EuBiW2O9 in No. 62 by DFT (r2SCAN) => unit cell dimension a 32.428 Å, cell parameter along the b axis 5.671 Å, lattice constant c 3.987 Å [expt.: a = 32.295, b = 5.652, c = 3.985 Å (293 K, diffraction, on the paper's own axes)]
In4(P2S6)3 in No. 14 by DFT-PBE => unit cell dimension a 7.770 Å, cell parameter along the b axis 10.695 Å, lattice constant c 18.564 Å, lattice parameter β 105.37 °